Simulation summary

1. tetragonal Pu<sub>2</sub>SOF<sub>2</sub> in P-4m2: HSE06 max. atomic spin moment m<sub>s</sub> 4.580 μ_B
2. hexagonal La<sub>2</sub>Se<sub>2</sub>HF in P-6m2: PBEsol m<sub>h</sub>* (harmonic average over directions) 0.992 m0, Voigt–Reuss–Hill shear modulus 49.25 GPa, aggregate Young's modulus Y (VRH) 123.3 GPa, elastic tensor component C<sub>11</sub> 162.8 GPa, elastic tensor component C<sub>12</sub> 64.80 GPa
3. 4Hc-TaSe2 in P63mc: r2SCAN+D3(BJ) volume per atom 22.1 Å3/atom; vs experiment: volume = 21.75 Å³/atom (diffraction)
4. orthorhombic CoY in Cmcm, -1% uniaxial deformation along [100]: WC volume per atom 19.1 Å3/atom
5. Ge7Si2C in R3m, at 12 GPa: PET-MAD-S 1.6 (machine-learned potential) volume per atom 17.8 Å3/atom
6. tetragonal VNaCs<sub>2</sub>ClF<sub>5</sub> in I4mm, ↑↓↑↓ spin stacking of (101) planes: r2SCAN max. atomic spin moment m<sub>s</sub> 1.853 μ_B
7. trigonal ordered Mg<sub>0.5</sub>Zn<sub>0.5</sub>O in P3m1: LDA theoretical lowest direct bandgap 1.706 eV; vs experiment: Mg0.5Zn0.5O (alloy, P63mc): band gap = 4.5 eV (film)
8. Zr6PdSe2 in P-62m: r2SCAN lattice constant a 7.524 Å, cell length c 3.695 Å, ρ 7.439 g/cm³, mean distance to the closest neighbouring atom 2.791 Å
9. tetragonal Rh<sub>2</sub>V in I4/mmm, in the CrRh<sub>2</sub> lattice: HSE06 Debye temperature (elastic) 458.1 K
10. monoclinic MoCrP<sub>8</sub> in C2: PBEsol+DMFT largest long-lived d-shell local moment in the paramagnetic state 0.132 μ_B, largest instantaneous d-shell magnetic moment 1.837 μ_B, m*/m<sub>band</sub> 1.145
11. orthorhombic Al<sub>5</sub>Ru<sub>6</sub>P in Immm: PET-OMat-S (machine-learned potential) Voigt–Reuss–Hill shear modulus 109.8 GPa, aggregate Young's modulus Y (VRH) 280.4 GPa, Poisson's ratio ν<sub>H</sub> in the Hill approximation 0.277, isotropic aggregate V<sub>P</sub> 6.645 km/s, transverse acoustic velocity v<sub>T</sub> in polycrystalline form 3.691 km/s, Debye temperature (elastic) 517.1 K
12. rhombohedral RhSrCl<sub>6</sub> in R-3m: PBEsol ρ 3.154 g/cm³, mean distance to the closest neighbouring atom 2.385 Å, lattice constant a 10.06 Å, cell length c 7.270 Å, mean first-shell distance ⟨R⟩ for the Cl site 2.305 Å
13. monoclinic SnCdPb<sub>2</sub>Se<sub>2</sub>S<sub>2</sub> in Pm, under biaxial strain of +1.6% in the (100) plane: MACE-MPA-0 (machine-learned potential) E<sub>strained</sub> − E<sub>unstrained</sub> 1.656 meV atom⁻¹, average in-plane normal stress (+ tensile, − compressive) 0.515 GPa
14. monoclinic Al<sub>5</sub>Rh<sub>2</sub>Ti in Cm, +0.8% uniaxial deformation along [001]: r2SCAN maximum first-shell Ti–neighbour separation r<sub>max</sub> 3.376 Å, mean strain normal to the load axis -0.270 %
15. rhombohedral Al<sub>4</sub>CuCo<sub>2</sub> in R-3m: LDA volume per atom 12.6 Å3/atom
16. rhombohedral Zn<sub>3</sub>As<sub>2</sub> in R-3c: LAK average DOS within approximately ±0.2 eV of the Fermi level 0.023 states/eV per atom
17. tetragonal Be<sub>4</sub>KAs<sub>3</sub> in P4/mmm: PET-OMat-S (machine-learned potential) elastic tensor component C<sub>44</sub> 19.53 GPa, Poisson's ratio ν<sub>H</sub> in the Hill approximation 0.229, isotropic aggregate V<sub>P</sub> 4.909 km/s, transverse acoustic velocity v<sub>T</sub> in polycrystalline form 2.911 km/s, Debye temperature (elastic) 368.7 K
18. cubic Fe<sub>4</sub>MnTi in F-43m: SevenNet-0 (machine-learned potential) bulk modulus B 106 GPa
19. Pb2ZnWO6 in I4/m: MACE-MPA-0 (machine-learned potential) minimum optical phonon frequency ω<sub>min</sub> at the Γ point (imaginary modes negative) -62.32 cm-1
20. NaLi2AcBi2 in P-3m1: HSE06 theoretical VBM–CBM gap 0.68 eV
21. rhombohedral YOBr in R-3m, in the YOCl lattice: rev-vdW-DF2 elastic tensor component C<sub>33</sub> 115.7 GPa, elastic tensor component C<sub>44</sub> 30.28 GPa, Poisson's ratio ν<sub>H</sub> in the Hill approximation 0.303
22. trigonal CoCdCsH<sub>6</sub> in P312, pressure: 6 GPa: PBEsol (remark: doubtful) m<sub>h</sub>* (harmonic average over directions) 7.595 m0
23. Fe1 Na1 P2 Ru1 in F222, F222 site ordering: PBEsol (remark: doubtful: it relaxed to a cell whose proportions differ from the given one's by over 8%) volume per atom 14.3 Å3/atom
24. monoclinic Ag<sub>5</sub>SbSe<sub>4</sub> in C2/m: PET-MAD-S 1.6 (machine-learned potential) (remark: without LO-TO splitting) highest Γ-point phonon frequency 192 cm-1
25. tetragonal Ru<sub>5</sub>Rh<sub>3</sub> in I-4m2: PBEsol volume per atom 13.4 Å3/atom
26. trigonal VMnRbF<sub>6</sub> in P312, in the KMnVF<sub>6</sub> lattice: EV93 net spin moment 0.78 Bohr magnetons per atom
27. In2Al3AsP4 in R3m: PBEsol minimum optical phonon frequency ω<sub>min</sub> at the Γ point (imaginary modes negative) 38.17 cm-1
28. sellaite (MgF<sub>2</sub>), under biaxial strain of +3% in the (110) plane: PBEsol volume per atom 11.5 Å3/atom; vs experiment: unstrained MgF2 (P42/mnm): volume = 10.88 Å³/atom (diffraction)
29. tetragonal Ag<sub>2</sub>Au<sub>5</sub>Mg in I4/mmm: PBEsol (remark: without LO-TO splitting) highest Γ-point phonon frequency 231 cm-1
30. tetragonal AlCuBe<sub>2</sub>Te<sub>4</sub> in I-42m: PBEsol volume per atom 24.5 Å3/atom
31. chalcopyrite SnZnAs<sub>2</sub>, under biaxial strain of -1.5% in the (001) plane: HSE06 theoretical lowest direct bandgap 0.719 eV, E<sub>strained</sub> − E<sub>unstrained</sub> 3.631 meV atom⁻¹, average in-plane normal stress (+ tensile, − compressive) -1.511 GPa; vs experiment: unstrained SnZnAs2 (I-42d): band gap = 0.7 eV
32. monoclinic GaAl<sub>2</sub>InN<sub>3</sub>As in Pm: HSE06 (remark: doubtful: it includes the strain energy of another functional's geometry) ΔH<sub>f</sub> -0.59 eV per atom